Calculated properties

Task: estimate the r2SCAN+rVV10 result for ZrTi$_{2}$SnSe$_{8}$ in C2/m, #12.
Answer: mean density of states in a window of roughly ±0.4 eV centred on E$_{F}$ 0.209 states/eV per atom

Task: estimate the r2SCAN result for aluminum substituting for cobalt in cobalt distannide in I4/mcm, #140 (1 of 8 replaced).
Answer: mean density of states in a window of roughly ±0.4 eV centred on E$_{F}$ 0.509 states/eV per atom

Q: What does r2SCAN give for the (010) La$_{3}$Co$_{2}$Ge$_{4}$ surface in C2/m, #12 (6.2 Å thin film)?
A: The mean density of states in a window of roughly ±0.2 eV centred on E$_{F}$ is 0.762 states/eV per atom.

Q: What does r2SCAN+rVV10 give for the (100) surface of MgTiO3 in P-1 (20.1 Å film)?
A: The ionization energy is 5.83 eV.

Q: What does HISS give for the neutral carbon self-interstitial in Zr$_{4}$AuSnC$_{2}$ in P$\bar{6}$m2, #187 (cell size N$_{atoms}$ = 32)?
A: The mean density of states in a window of roughly ±0.4 eV centred on E$_{F}$ is 0.354 states/eV per atom.

Task: estimate the PBEsol result for ordered Hf$_{0.5}$Ti$_{0.5}$Te$_{2}$ in Imma, #74.
Answer: bulk modulus 39 GPa

Q: What does MACE-MPA-0 (machine-learned potential) give for RbAg$_{3}$Se$_{2}$ in C2/m, #12?
A: The volume is 26.1 Å³/atom.
Measurements on it find a volume of 24.75 Å³/atom (diffraction).

Task: estimate the PBEsol result for In$_{2}$MnTi$_{2}$S$_{6}$ in C2/m, #12.
Answer: volume 19.8 Å³/atom

Task: estimate the HISS result for the (001) surface of CaIrGa4 in Pmma (6.9 Å film).
Answer: mean density of states in a window of roughly ±0.2 eV centred on E$_{F}$ 0.717 states/eV per atom

Task: estimate the PET-OMat-S (machine-learned potential) result for the (010) BaO$_{3}$ surface in Aea2, #41 (10.7 Å thin film).
Answer: E$_{surf}$ 0.36 J m⁻²

Q: What does mBEEF give for rubidium substituting for strontium in strontium peroxide in Cmcm, #63 (1 of 12 replaced)?
A: The net spin magnetic moment per cell is 1 μ_B and the maximum spin magnetic moment on a single atom is 0.248 μ_B.

Q: What does PBEsol give for tin substituting for iridium in Ca$_{4}$IrO$_{6}$ in R$\bar{3}$c, #167 (1 of 4 replaced)?
A: The substitution energy E$_{sub}$ is -2.16 eV.

Task: estimate the PET-OMat-S+D3(BJ) (machine-learned potential) result for Ag$_{2}$HgGeS$_{3}$Te in Cm, #8.
Answer: volume 24.4 Å³/atom

Q: What does r2SCAN+SOC give for a neutral platinum vacancy defect (4-fold site) in LaPt$_{6}$Ge$_{3}$Si in P$\bar{6}$m2, #187 (cell size N$_{atoms}$ = 33)?
A: The mean density of states in a window of roughly ±0.4 eV centred on E$_{F}$ is 0.378 states/eV per atom.

Task: estimate the HSE06 result for niobium substituting for tungsten in B2 W$_{0.5}$Mo$_{0.5}$ (1 of 16 replaced) (remark: doubtful).
Answer: substitution energy E$_{sub}$ -0.62 eV

Q: What does EAM (force field) give for Ag5Cu4 in P-3m1 (remark: without LO-TO splitting)?
A: The highest phonon wavenumber at q = 0 (without LO–TO splitting) is 257 cm^-1.